Q: What does HISS give for a slab model of the (001) surface of MoIrAl (~11 Å thick ({10-10} of the parent hexagonal lattice), outermost Al replaced by Ge)?
A: The density of states N(E) averaged over approximately E_F ± 0.2 eV is 0.316 states/eV per atom.

Q: What does r²SCAN give for Zr2NiAsP (11-20) (space group P63/mmc, No. 194) (film thickness 5.7 Å)?
A: The calculated band gap E_g is 0.00 eV.

Task: estimate the r²SCAN result for V4Mo3Co (space group P4/mmm, No. 123).
Answer: density of states N(E) averaged over approximately E_F ± 0.4 eV 0.780 states/eV per atom, electron spin polarization in an energy window around E_F 20.54 % and highest spin moment of any atom 1.445 Bohr magnetons

Q: What does r²SCAN+SOC give for the (100) surface of YCuBi2 (space group P4/nmm) (9.0 Å film) (remark: doubtful: it includes the strain energy of another functional's geometry)?
A: The surface formation energy is 0.62 J m⁻².

Q: What does PBEsol give for a neutral vacant Ag site (Va_Ag) (site 1 of 2) in Ag2HgBr2I2 (space group P2, No. 3) (28-site supercell)?
A: The average outward breathing displacement of the defect's nearest neighbours is -0.183 Å and the largest displacement of a host atom is 0.251 Å.

Q: What does r²SCAN give for Ba2Ag2Sn (010) (space group C2/c, No. 15) (film thickness 9.4 Å)?
A: The E_vac − E_F is 2.69 eV.

Q: What does PBEsol give for WCr2 (001) (space group I4/mmm, No. 139) (film thickness 17.6 Å)?
A: The surface formation energy is 3.78 J m⁻².

Experimentally, BaPb3 (R-3m) has a band gap of 0 eV (a metal, no gap).
Task: estimate the PBEsol result for BaPb3 (space group R-3m).
Answer: calculated band gap E_g 0.00 eV

Task: estimate the r²SCAN result for O at the P position (O_P) in a sheet of germanium phosphide (GeP) (substitution level 1/18) (remark: doubtful).
Answer: E_vac − E_F 4.73 eV

Q: What does SevenNet-0 (machine-learned potential) give for Cs2SbOF5 (100) (space group I4mm, No. 107) (film thickness 9.5 Å)?
A: The surface formation energy is 0.12 J m⁻².

Q: What does HSE06 give for Zr3TiTa6Si8 (space group P1, No. 1)?
A: The formation enthalpy is -0.88 eV/atom.

Task: estimate the PET-OMAD-S (machine-learned potential) result for a neutral Au vacancy in PdAu2Sn2 (space group C2/c) (30-atom cell, from the pure elements).
Answer: energy of formation 0.40 eV

Task: estimate the GAM result for Ir3PtGe4 (space group Pm, No. 6).
Answer: density of states N(E) averaged over approximately E_F ± 0.4 eV 0.311 states/eV per atom

Q: What does r²SCAN+rVV10 give for Ni2PtF8 (001) (space group C2/m, No. 12) (film thickness 8.3 Å) (remark: not the ground state; doubtful: it includes the strain energy of another functional's geometry)?
A: The surface formation energy is 0.37 J m⁻².

Q: What does optB88-vdW give for S at the Se position (S_Se) in Pd5Se2 (space group P-1, No. 2) (substitution level 1/8)?
A: The density of states N(E) averaged over approximately E_F ± 0.4 eV is 0.643 states/eV per atom.

Task: estimate the SevenNet-0 (machine-learned potential) result for potassium hexafluoroiridate(V) (KIrF6) (space group R-3m, No. 166).
Answer: Hill shear modulus 3.44 GPa, aggregate Young's modulus Y (VRH) 9.64 GPa, second-order elastic constant C11 19.39 GPa, second-order elastic constant C12 16.23 GPa, second-order elastic constant C13 10.81 GPa and second-order elastic constant C33 36.40 GPa

Q: What does PBEsol give for B5N4P (space group Imm2, No. 44)?
A: The density of states N(E) averaged over approximately E_F ± 0.4 eV is 0.008 states/eV per atom.

Task: estimate the BLYP result for rutile vanadium dioxide.
Answer: density of states N(E) averaged over approximately E_F ± 0.4 eV 0.529 states/eV per atom, electron spin polarization in an energy window around E_F 90.58 % and highest spin moment of any atom 0.840 Bohr magnetons

Q: What does LDA give for Mg5Zn (11-20) (space group P-6m2, No. 187) (film thickness 6.3 Å) (remark: doubtful: it includes the strain energy of another functional's geometry)?
A: The surface formation energy is 0.91 J m⁻².

Task: estimate the r²SCAN result for F substituting for O in Ti6NO (space group R-3) (1 in 4).
Answer: a 5.139 Å, c-axis lattice parameter 14.45 Å, ⟨d⟩ from the doped site to its 6 NNs 2.152 Å and lattice volume change on a per-atom basis 0.642 %

Q: What does r²SCAN+D3(BJ)+SOC give for a neutral vacant Ga site (Va_Ga) (site 3 of 3) in Sr2IrPt3Ga4 (space group P-4m2, No. 115) (30-site supercell)?
A: The density of states N(E) averaged over approximately E_F ± 0.4 eV is 0.375 states/eV per atom.

Experiment gives GaTaO4 (P2/c) a band gap of 4.61 eV (powder, diffuse reflectance).
Q: What does r²SCAN+D3(BJ) give for wolframite-type gallium tantalate?
A: The calculated widest gap in the density of states around E_F is 4.117 eV and the calculated highest occupied to lowest unoccupied eigenvalue gap is 4.117 eV.

Task: estimate the r²SCAN result for Be at the Al position (Be_Al) (next to 4 As) in ordered AlP0.25As0.75 (space group P-4m2, No. 115) (substitution level 1/16).
Answer: a 3.947 Å, c-axis lattice parameter 11.26 Å, ⟨d⟩ from the doped site to its 4 NNs 2.294 Å and lattice volume change on a per-atom basis -1.544 %

Q: What does HSE06 give for S at the O position (S_O) (site 2 of 2) in NaHgPO4 (space group Cmcm, No. 63) (substitution level 1/16) (remark: doubtful: it includes the strain energy of another functional's geometry)?
A: The ΔE_sub is 3.03 eV.